Calculations on AlSb [F-43m] with GGA-PBEsol yield a mean lattice thermal conductivity at 300 K of 39.30 W/(m K) and a mean lattice thermal conductivity at 300 K with a single isotope of each element of 40.19 W/(m K). Measurements on it find a thermal conductivity of 0.56 W/(cm K).
Calculations on Ca2NH [R-3m] with GGA-PBEsol yield an elastic constant C33 of 78.97 GPa, an elastic constant C44 of 31.36 GPa, a Poisson's ratio (Hill average) of 0.205, a longitudinal speed of sound in a polycrystal of 6.582 km/s, a transverse speed of sound in a polycrystal of 4.011 km/s and an elastic Debye temperature of 528.4 K.
With PET-MAD-S 1.6 (machine-learned potential), we obtain for cubic Al3 B1 N4 [P-43m, No. 215] a volume of 9.2 Å³ per atom.
Calculations on tetragonal Mo1 Ta1 W2 [P4/mmm, No. 123] with r²SCAN yield a bulk modulus of 279 GPa.
With GGA-PBEsol, we obtain for tetragonal titanium(II) hydride a density of states within about 0.2 eV of the Fermi level of 0.379 states/eV per atom, a mean Fermi velocity of 2.501 10⁵ m/s, a Drude plasma energy (mean over directions) of 3.189 eV, a Drude plasma energy (in the basal plane) of 3.116 eV, a Drude plasma energy (along c) of 3.330 eV and a resistivity times mean free path, ρλ (mean over directions) of 14.89 10⁻¹⁶ Ω m².
With MACE-MPA-0 (machine-learned potential), we obtain for ZrNbSi [P3m1] an elastic constant C44 of 41.18 GPa, a Poisson's ratio (Hill average) of 0.414, a longitudinal speed of sound in a polycrystal of 4.539 km/s, a transverse speed of sound in a polycrystal of 1.742 km/s and an elastic Debye temperature of 218.7 K.
With GGA-PBEsol, we obtain for tetragonal Li2CN2 (dilithium cyanamide) [I4/mmm, No. 139] (remark: doubtful) a mean lattice thermal conductivity at 300 K of 15.52 W/(m K), a lattice thermal conductivity along the c axis at 300 K of 13.33 W/(m K) and a mean lattice thermal conductivity at 300 K with a single isotope of each element of 15.79 W/(m K).
With PET-OMat-S (machine-learned potential), we obtain for rhombohedral C2 Si1 Ti1 [R3m, No. 160] (uniaxially strained by -1% along [1-100]) an energy relative to the unstrained cell of 1.156 meV/atom and a uniaxial stress, positive in tension of -2.929 GPa.
With GGA-PBEsol, we obtain for tetragonal Al2 Ga1 P3 [I-4m2, No. 119] a calculated band gap of 1.45 eV.
With r²SCAN, we obtain for trigonal Cu1 Ni1 Sn2 [P-3m1, No. 164] a density of states within about 0.2 eV of the Fermi level of 0.368 states/eV per atom, a mean Fermi velocity of 9.026 10⁵ m/s, a Drude plasma energy (mean over directions) of 7.122 eV, a Drude plasma energy (in the basal plane) of 7.654 eV, a Drude plasma energy (along c) of 5.917 eV and a resistivity times mean free path, ρλ (mean over directions) of 9.538 10⁻¹⁶ Ω m².
With GGA-PBEsol, we obtain for MoW3 [Fm-3m] a calculated band gap of 0.00 eV.
With GGA-PBEsol, we obtain for zinc-blende aluminium arsenide (uniaxially strained by -3% along [110]) a longitudinal speed of sound in a polycrystal of 5.875 km/s, a transverse speed of sound in a polycrystal of 3.243 km/s and an elastic Debye temperature of 380.9 K. In experiments on unstrained AlAs (F-43m), the longitudinal speed of sound is 5.7 km/s (approximate, derived from GaAs/AlAs superlattice line frequencies with elastic model, along growth axis, Raman folded acoustic phonons). In experiments on unstrained AlAs (sphalerite, F-43m), the Debye temperature is 400 K.
With HSE, we obtain for Al2AsSb [P-4m2] (+1.5% biaxial strain in the (001) plane) a calculated smallest direct gap of 1.278 eV.
With GW (G0W0@PBE), we obtain for hexagonal dilithium peroxide [P6_3/mmc, No. 194] (under biaxial strain of +3% in the (11-20) plane) a calculated band gap of 5.10 eV. As measured, unstrained LiO (P63/mmc) has an optical gap of 3.0 eV (powder, 295 K, UV/Vis diffuse reflectance).
With PET-OMAD-S (machine-learned potential), we obtain for tetragonal Cu1 Mo2 Ru1 [P4mm, No. 99] an elastic constant C44 of 46.68 GPa, a Poisson's ratio (Hill average) of 0.403, a longitudinal speed of sound in a polycrystal of 5.523 km/s, a transverse speed of sound in a polycrystal of 2.229 km/s and an elastic Debye temperature of 312.2 K.
With DFT-LDA, we obtain for bcc elemental barium (uniaxially strained by +2.4% along [111]) a resistivity times mean free path, ρλ (in the basal plane) of 21.77 10⁻¹⁶ Ω m², a resistivity times mean free path, ρλ (along c) of 21.56 10⁻¹⁶ Ω m², an energy relative to the unstrained cell of 3.368 meV/atom and a uniaxial stress, positive in tension of 0.862 GPa.
With GGA-PBEsol, we obtain for cubic K (elemental potassium) [Im-3m, No. 229] (under biaxial strain of -2.4% in the (110) plane) a volume of 69.0 Å³ per atom. In experiments on unstrained K (Im-3m), the volume is 75.62 Å³/atom (diffraction).
Calculations on rhombohedral C2 Hf1 Si1 [R3m, No. 160] with GGA-PBEsol yield a calculated band gap of 1.18 eV.
With GGA-PBEsol, we obtain for ZrSc3Ru4 [Im-3m] a density of states within about 0.4 eV of the Fermi level of 0.739 states/eV per atom, a shear modulus (Hill average) of 74.04 GPa, a Young's modulus (Hill average) of 193.9 GPa, a highest zone-centre vibration of the computed cell of 266.7 cm⁻¹, an energy of mixing from ZrRu and ScRu in the Pm-3m structure of -36.15 meV/atom and a Poisson's ratio (Hill average) of 0.310.
With GGA-PBEsol, we obtain for 9R elemental lithium a calculated band gap of 0.00 eV. Experiment gives Li (R-3m) a band gap of 0 eV (a metal, no gap).
Calculations on rock-salt strontium monosulfide (uniaxially strained by -1% along [001]) with GGA-PBEsol yield a density of 3.767 g/cm³, a mean distance to the nearest neighbour of 2.954 Å, a shortest distance from Sr to its first shell of neighbours of 2.954 Å, a longest distance from Sr to its first shell of neighbours of 2.988 Å and a mean transverse strain of 0.133 %. Measurements on unstrained SrS (cubic, Fm-3m) find a density of 3.7 g/cm³ (288 K).
Calculations on hcp elemental ruthenium [P6_3/mmc, No. 194] (under 3 GPa) with SCAN yield a density of states within about 0.2 eV of the Fermi level of 0.715 states/eV per atom and a mean Fermi velocity of 7.301 10⁵ m/s.
With PET-OMAD-S (machine-learned potential), we obtain for tetragonal C1 N3 Ti4 [P4/mmm, No. 123] a volume of 9.4 Å³ per atom.
With r²SCAN, we obtain for B11 TiAu a resistivity from phonons at 300 K (in the basal plane) of 12.86 μΩ cm, a resistivity from phonons at 300 K (along c) of 32.80 μΩ cm, an electron-phonon coupling constant λ of 0.248 and an electrons' mean free path at 300 K of 8.925 nm.
With r²SCAN+D3(BJ), we obtain for cubic Ag1 Br4 Na3 [Pm-3m, No. 221] an energy of mixing from AgBr and NaBr in the Fm-3m structure of 3.603 meV/atom.
Calculations on tetragonal B2 Ti1 V1 [P4/mmm, No. 123] with GGA-PBEsol yield a volume of 10.4 Å³ per atom.
With revPBE, we obtain for rock-salt magnesium monoxide a bulk modulus of 140 GPa. As measured, it has a bulk modulus of 160.3 GPa (ground-state structure, not zinc-blende).
Calculations on cubic boron monoarsenide (under biaxial strain of +2.4% in the (110) plane) with MACE-MPA-0 (machine-learned potential) yield a volume of 14.3 Å³ per atom. When unstrained BAs (F-43m) is measured, the volume is 13.63 Å³/atom (diffraction).
Calculations on hexagonal La2O3 [P-3m1] with PBE0@PBE yield a calculated smallest direct gap of 6.574 eV. As measured, La2O3 (C-form, Ia-3) has an optical gap of 5.6 eV (film, onset of strong absorption, UV absorption edge).
With PET-OMAD-S (machine-learned potential), we obtain for trigonal Al2 In1 P2 Sb1 [P3m1, No. 156] a formation energy of -0.26 eV per atom.
Calculations on trigonal C1 Hf1 N1 W1 [P3m1, No. 156] with MACE-MPA-0 (machine-learned potential) yield an elastic constant C44 of 42.27 GPa, a Poisson's ratio (Hill average) of 0.324, a longitudinal speed of sound in a polycrystal of 4.758 km/s, a transverse speed of sound in a polycrystal of 2.430 km/s and an elastic Debye temperature of 362.4 K.
Calculations on tetragonal Al2 Ru1 Ta1 [I4/mmm, No. 139] (keeping the TiTaAl2 lattice) with GGA-PBEsol (remark: without LO-TO splitting) yield a highest zone-center phonon of 301 cm⁻¹.